Calculated properties

P substituting for Se in BiSb3SeTe5 [R3m] (1 in 4) was studied in PBE+D3(BJ), where its calculated largest spacing between adjacent energy levels near the Fermi level equals 0.210 eV and its calculated gap between the highest occupied and lowest unoccupied levels equals 0.000 eV. insoluble anhydrite (calcium sulfate) was studied in r²SCAN, where its calculated largest spacing between adjacent energy levels near the Fermi level equals 6.878 eV and its calculated gap between the highest occupied and lowest unoccupied levels equals 6.878 eV. Within HSEsol, Ge_{Sb} (site 2 of 2) in Sb2FeGaO6 [R3] (site fraction 1/6) is found to have a calculated largest spacing between adjacent energy levels near the Fermi level of 1.468 eV, a calculated gap between the highest occupied and lowest unoccupied levels of 1.468 eV, a cell spin magnetic moment of 14 μB and a maximum atom-resolved spin moment of 4.175 μB. ordered GaP0.25As0.75 [R3m] was studied in LDA, where its calculated largest spacing between adjacent energy levels near the Fermi level equals 0.675 eV and its calculated gap between the highest occupied and lowest unoccupied levels equals 0.675 eV. Experiment gives GaP0.25As0.75 (alloy, F-43m) a band gap of 1.72 eV (film, photoluminescence). Within HSEsol, a vanadium-on-Zn substitution in MgHgZn2Te4 [P-4m2] (site fraction 1/8) (remark: doubtful) is found to have a calculated largest spacing between adjacent energy levels near the Fermi level of 0.635 eV. B_{i}^{0} in Ga2BP3 [Cc] (36-atom supercell) was studied in PBE+D3(BJ), where its calculated largest spacing between adjacent energy levels near the Fermi level equals 0.751 eV and its calculated gap between the highest occupied and lowest unoccupied levels equals 0.000 eV. Within HSE06@PBE, a neutral Cd interstitial in wurtzite CdTe [P63mc] (36-atom cell) (remark: doubtful) is found to have a calculated largest spacing between adjacent energy levels near the Fermi level of 0.661 eV. Experimentally, CdTe (P63mc) has a band gap of 1.47 eV (film, UV-Vis absorption). Within LDA, V_{S}^{0} in rock salt magnesium sulfide (32-atom supercell) is found to have a calculated largest spacing between adjacent energy levels near the Fermi level of 1.147 eV and a calculated gap between the highest occupied and lowest unoccupied levels of 1.147 eV. La_{i}^{0} in hexagonal lanthana [P-3m1] (30-atom supercell) was studied in RPBE (remark: doubtful: the moment doesn't fit the electron count, so bands are partly filled on this k-mesh), where its calculated largest spacing between adjacent energy levels near the Fermi level equals 3.033 eV and its calculated gap between the highest occupied and lowest unoccupied levels equals 0.000 eV. Experiment gives undoped La2O3 (P-3m1) a band gap of 5.5 eV. Within GGA-PBE, rock-salt PbSe [Fm-3m] is found to have a calculated largest spacing between adjacent energy levels near the Fermi level of 0.330 eV and a calculated gap between the highest occupied and lowest unoccupied levels of 0.330 eV. Measurements on PbSe (Fm-3m) find a band gap of 0.27 eV (cubic, 300 K). Within GGA-PBEsol, H_{i}^{0} in 3C-silicon carbide (54-atom supercell) is found to have a calculated largest spacing between adjacent energy levels near the Fermi level of 1.209 eV and a calculated gap between the highest occupied and lowest unoccupied levels of 0.000 eV. In experiments on undoped SiC (3C, F-43m), the band gap is 2.36 eV (approximate). V_{Te}^{0} (next to 6 Ge) in ScGe2SbTe5 [P3m1] (36-atom supercell) was studied in r²SCAN (remark: doubtful: the k-points may have missed a band edge, or a crossing of bands), where its calculated largest spacing between adjacent energy levels near the Fermi level equals 0.501 eV.